Calculated properties

We ran MACE-MPA-0 (machine-learned potential) on a (010)-oriented surface of LiCaN in Pnma (3.6 Å thick) and found that its surface energy is 0.75 J/m2.

We ran PW91 on the Va_{Se} (q = 0) defect in a sheet of WSe₂ (tungsten(IV) selenide) (cell size N_atoms = 36) and found that its computed widest gap near the Fermi level is 1.213 eV and its computed gap between filled and empty levels is 1.213 eV.

We ran GGA-PBEsol on a neutral O interstitial in SiGe in P1 (32-atom cell) and found that its largest shift of a host atom is 0.434 Å.

We ran rigid-ion Morse (force field) on clinopyroxene MgGeO3 in C2/c and found that its volume is 11.6 Å³/atom. In the lab, it shows a volume of 10.88 Å³/atom (293 K, diffraction).

We ran r2SCAN+D3(BJ) on AlCl3 in C2/m and found that its hole mass (harmonic mean over directions) is 1.516 m_e.

When a neutral Te-on-Se antisite in ZnHgSeTe in R3m (28-atom cell, from the pure elements) is calculated with GGA-PBE, the formation energy is 0.13 eV.

When WO₂Cl₂ (tungstyl chloride) in Pmc2₁ is calculated with GGA-PBEsol (remark: doubtful: it includes the strain energy of another functional's geometry), the formation energy is -1.74 eV/atom. Measurements on WO2Cl2 (phase not stated) find a formation enthalpy of -187.2 kcal/mol.

We ran GGA-PBEsol on a (11-20)-oriented surface of CoNiSi₄ in R-3m (7.5 Å thick) and found that its work function is 5.04 eV.

When a (11-20)-oriented surface of ordered GaAs₀.₈Sb₀.₂ in R3m (8.3 Å thick) is calculated with GGA-PBE, the ionization potential is 4.85 eV.

When the I_{Se} defect (site 2 of 2) in Pd₂Te₂SeS in P3m1 (1 in every 6 substituted) is calculated with DFT-LDA, the density of states within about 0.4 eV of the Fermi level is 0.481 states/eV per atom.

We ran PET-OMAD-S (machine-learned potential) on In5As4Sb in R3m and found that its shear modulus (Hill average) is 22.63 GPa, its Young's modulus (Hill average) is 58.85 GPa, its elastic constant C11 is 83.68 GPa, its elastic constant C12 is 33.96 GPa, its elastic constant C13 is 28.62 GPa and its elastic constant C33 is 92.12 GPa.

When a (110)-oriented surface of CsI (caesium iodide) in Fm-3m (11.1 Å thick) is calculated with GGA-PBEsol, the computed smallest direct gap is 3.579 eV. Experimentally, bulk CsI (B2 (CsCl-type), Pm-3m) has a band gap of 6.3 eV.

We ran GGA-PBEsol on Föppl-structure dilithium peroxide and found that its computed widest gap near the Fermi level is 2.135 eV and its computed gap between filled and empty levels is 2.135 eV. As measured, it has an optical gap of 3.0 eV (powder, 295 K, UV/Vis diffuse reflectance).

When the O_{N} defect in TaMoN₂ in P6₃/mmc (1 in every 16 substituted) is calculated with GGA-PBEsol, the density of states within about 0.4 eV of the Fermi level is 0.276 states/eV per atom.

We ran PET-OMat-S (machine-learned potential) on the Al_{P} (q = 0) defect (3-fold site) in Al₅BN₄P₂ in P3m1 (36-atom supercell, elemental reference states) and found that its formation energy is 2.96 eV.

When a neutral F interstitial in Li2Se in Immm (under +0.5% of biaxial strain in the (110) plane, 24-atom cell) is calculated with DFT-LDA, the computed widest gap near the Fermi level is 2.308 eV and the computed gap between filled and empty levels is 0.000 eV.

We ran DFT-LDA on W2Te3Se in P3m1 and found that its volume is 23.2 Å³/atom.

We ran GGA-PBE on Tl₂WCl₆ in Fm-3m and found that its formation energy is -0.93 eV/atom.

When the Va_{Sn} (q = 0) defect (site 3 of 3) in CdSn₅O₆ in Pmm2 (cell size N_atoms = 24) is calculated with rVV10, the density of states within about 0.4 eV of the Fermi level is 0.210 states/eV per atom.

When a (100)-oriented surface of FeCoPt in Imm2 (3.9 Å thick) is calculated with MACE-MPA-0 (machine-learned potential), the surface energy is 2.13 J/m2.

We ran rSCAN on an ultrathin sheet of Al₃In₂GaTe₃Se₃ (remark: doubtful: it includes the strain energy of another functional's geometry) and found that its energy of mixing from In5GaTe3Se3 and Al5GaTe3Se3 as such sheets is -15.14 meV/atom.

We ran GGA-PBE on a (11-20)-oriented surface of PbSnSTe in R3m (6.6 Å thick) and found that its mean distance to the nearest neighbour is 2.743 Å, its distance between the film's outermost nuclei is 4.614 Å and its shortest distance between two atoms is 2.554 Å.

When a (010)-oriented surface of MgScGe₂ in Amm2 (8.1 Å thick) is calculated with WC (remark: doubtful: it includes the strain energy of another functional's geometry), the surface energy is 1.22 J/m2.

When a neutral H interstitial in tetragonal WSi2 in I4/mmm (27-atom cell, W-rich) is calculated with GGA-PBEsol, the formation energy is 1.45 eV.

We ran GGA-PBE on a (100)-oriented surface of ordered Sc₀.₈In₀.₂N in I4/m (3.6 Å thick) and found that its mean distance to the nearest neighbour is 2.118 Å, its distance between the film's outermost nuclei is 3.078 Å and its shortest distance between two atoms is 2.087 Å.

When a (11-20)-oriented surface of AlBN₂ in P3m1 (10.0 Å thick) is calculated with HSE06@PBE, the computed smallest direct gap is 3.853 eV.

We ran GGA-PBE on NaCl-type strontium monosulfide and found that its lattice constant a is 6.062 Å, its density is 3.569 g/cm³, its mean distance to the nearest neighbour is 3.031 Å and its mean distance from Sr to its 6 nearest neighbours is 3.031 Å. In experiments on it, a = 6.019 Å and the density is 3.7 g/cm³ (cubic, 288 K).

When a (11-20)-oriented surface of InGaPSb in P3m1 (8.4 Å thick) is calculated with GGA-PBEsol, the electron affinity is 3.93 eV.

We ran GGA-PBEsol on Nb2CN in P-3m1 and found that its density of states within about 0.2 eV of the Fermi level is 0.425 states/eV per atom and its mean Fermi velocity is 4.573 10⁵ m/s.

We ran PBEsol+D3(BJ) on a (11-20)-oriented surface of wurtzite zinc monoselenide in P6₃mc (6.1 Å thick) (remark: doubtful: it includes the strain energy of another functional's geometry) and found that its surface energy is 0.64 J/m2. In experiments on ZnSe (F-43m), the surface energy is 0.6 J/m² ((110) face, fracture energy, fracture experiments).

We ran DFT-LDA on a (100)-oriented surface of ordered W₀.₅Mo₀.₅Si₂ in C2/m (3.9 Å thick) and found that its surface energy is 2.68 J/m2.

We ran AM05 on Si₈GeCSn₆ in Cm and found that its formation energy is 0.30 eV/atom.